Calculations on CsRbAgBiCl6 (#216) with MACE-MPA-0 (machine-learned potential) yield an E_form of -1.5 eV atom⁻¹.
With PBEsol, we obtain for zirconium orthogermanate (ZrGeO4) (#65) (at 1.5 GPa) (remark: without LO-TO splitting) a highest-frequency Γ mode without LO–TO splitting of 789 1/cm. Experimentally, ZrGeO4 (I41/a) at ambient pressure has a highest zone-centre phonon of 802 cm⁻¹ (powder, Raman spectroscopy).
With PBEsol, we obtain for Ga5AlP6 (#6) (+1.5% biaxial strain in the (001) plane) a unit-cell parameter a of 6.763 Å, a b-axis lattice constant of 3.907 Å, a cell length c of 9.360 Å, a crystallographic density Dx of 3.769 g cm⁻³, a mean nearest-neighbour distance of 2.359 Å and a minimum first-shell distance around P of 2.355 Å.
Calculations on InGaN2 (#156) (at 8 GPa) with PBE+D3(BJ) yield a computed lowest direct band-gap energy E_dir of 0.446 eV. Experiment gives In0.5Ga0.5N (alloy, wurtzite, P63mc) a band gap of 1.75 eV (film, 295 K, optical absorption).
Calculations on TiIr3O8 (#10) (+3% uniaxial strain along [001]) with vdW-DF2 yield a computed VBM–CBM gap of 0.0 eV.
Calculations on Mg6SSe5 (#8) with PBE yield an E_form of -1.3 eV atom⁻¹.
Calculations on NbWMo2Se8 (Pmm2) (+1.5% biaxial strain in the (010) plane) with rev-vdW-DF2 yield an energy relative to the unstrained structure of 5.799 meV/atom and an average in-plane stress (σxx + σyy)/2 (tensile > 0) of 2.834 GPa.
Calculations on CsPbCl3 (R3m) (+0.5% biaxial strain in the (0001) plane) with SevenNet-l3i5 (machine-learned potential) yield a frequency of the lowest Γ-point optical mode (negative values denote imaginary frequencies) of 16.16 1/cm.
Calculations on FeNi5O6 (#12) with PBE (remark: not the ground state) yield a unit-cell parameter a of 15.58 Å, a b-axis lattice constant of 2.997 Å, a cell length c of 5.195 Å, a crystallographic density Dx of 6.441 g cm⁻³, a mean nearest-neighbour distance of 2.095 Å and a conventional unit cell angle β of 108.8 degrees.
Calculations on Fe4PtNi3 (Cmmm) (+2% uniaxial strain along [010]) with PBEsol yield an average DOS within approximately ±0.2 eV of the Fermi level of 0.648 states/eV per atom, a DOS spin polarization near EF of -47.17 % and a maximum local spin moment of 2.702 Bohr magnetons.
With PBE, we obtain for thortveitite-type YDS (+1% uniaxial strain along [001]) a unit-cell parameter a of 6.903 Å, a b-axis lattice constant of 9.028 Å, a cell length c of 4.828 Å, a crystallographic density Dx of 3.904 g cm⁻³, a mean nearest-neighbour distance of 1.756 Å and a minimum first-shell distance around Si of 1.640 Å. In the lab, Y2Si2O7 (C2/m) shows a = 6.9, b = 8.98, c = 4.72 Å (on the paper's own axes). In the lab, unstrained Y2Si2O7 (β, C2/m) shows a density of 4.02 g/cm³ (theoretical (X-ray) density).
Calculations on 4H-SiC (P63mc) (-1.5% biaxial strain in the (10-10) plane) with PBE yield a computed lowest direct band-gap energy E_dir of 3.302 eV. When unstrained SiC (3C, F-43m) is measured, the smallest direct gap is 6.0 eV (298 K).
Calculations on Mn11In4Sn (P2/m) with PBE yield a volume of 16 Å3/atom.
Calculations on TaNbCN (P31m) with PET-OMAD-S (machine-learned potential) yield a volume of 11 Å3/atom.
With PBEsol, we obtain for Ru3Ni (Immm) a volume of 13 Å3/atom.
With PBEsol+D3, we obtain for MgCdZn2O4 (#38) (+1.2% biaxial strain in the (001) plane) a volume of 13 Å3/atom.